Na2NiSnTe4 (I-4) by r²SCAN (remark: without LO-TO splitting) => maximum zone-center phonon frequency (no LO-TO splitting) 249 cm⁻¹
MgSnSe2 (R-3m) by r²SCAN (remark: without LO-TO splitting) => maximum zone-center phonon frequency (no LO-TO splitting) 229 cm⁻¹
rhombohedral Sb2Te3 (R-3m), +3.6% shear strain between [1-100] and [11-20] by MACE-MPA-0+D3(BJ) (machine-learned potential) (remark: without LO-TO splitting) => maximum zone-center phonon frequency (no LO-TO splitting) 173 cm⁻¹; vs observed: unstrained Sb2Te3 (rhombohedral, R-3m): highest zone-centre phonon = 165 cm⁻¹ (Raman spectroscopy)
Ca3Sn2PbTe6 (C2/m), -0.5% (001) biaxial strain by PET-OMAD-S (machine-learned potential) (remark: without LO-TO splitting) => maximum zone-center phonon frequency (no LO-TO splitting) 171 cm⁻¹
K3Ta2AsO9 (P-3m1) by r²SCAN (remark: without LO-TO splitting) => maximum zone-center phonon frequency (no LO-TO splitting) 904 cm⁻¹
PtCd2 (Fm-3m) by GGA-PBEsol (remark: without LO-TO splitting) => maximum zone-center phonon frequency (no LO-TO splitting) 142 cm⁻¹
SrCaZrPbO6 (R3), +1.6% strain applied along the [1-100] axis by r²SCAN (remark: without LO-TO splitting) => maximum zone-center phonon frequency (no LO-TO splitting) 705 cm⁻¹
TiO (P-62m), +1.5% (0001) biaxial strain by PET-OMat-S (machine-learned potential) (remark: without LO-TO splitting) => maximum zone-center phonon frequency (no LO-TO splitting) 545 cm⁻¹
Zr4Nb4SiGe3 (I4mm) by PET-MAD-S 1.6 (machine-learned potential) (remark: without LO-TO splitting) => maximum zone-center phonon frequency (no LO-TO splitting) 318 cm⁻¹
Ti3SeS (Cmcm), cell parameters taken from Zr3SeS by GGA-PBEsol (remark: without LO-TO splitting) => maximum zone-center phonon frequency (no LO-TO splitting) 378 cm⁻¹
Sr3PbS4 (Pmmm), cell parameters taken from Sr3PbSe4 by GGA-PBEsol (remark: without LO-TO splitting) => maximum zone-center phonon frequency (no LO-TO splitting) 209 cm⁻¹
Nb2TaMo (Pmmm), cell parameters taken from Nb2WMo by LDA (remark: without LO-TO splitting) => maximum zone-center phonon frequency (no LO-TO splitting) 257 cm⁻¹